Benchmark for Zn3As2 (Pn-3m)

Volume. Calculations give 20.09 Å³/atom with r2SCAN meta-GGA, 19.96 Å³/atom with PET-OMAD-S (machine-learned potential), 20.52 Å³/atom with HSE06 hybrid DFT, 19.97 Å³/atom with AM05, 21.38 Å³/atom with RPBE, 20.15 Å³/atom with PBE+D3, 21.21 Å³/atom with PW91, 20.73 Å³/atom with GGA-PBE, 20.05 Å³/atom with PET-MAD-S 1.6 (machine-learned potential), 21.23 Å³/atom with PET-OMat-S (machine-learned potential), 20.32 Å³/atom with PBE+D3(BJ) and 19.89 Å³/atom with GGA-PBEsol. Measurements give 19.61 Å³/atom (diffraction).

Lattice constant a. Calculations give 5.839 Å with GGA-PBEsol and 5.857 Å with r2SCAN meta-GGA. Measurements give 5.81 Å (diffraction).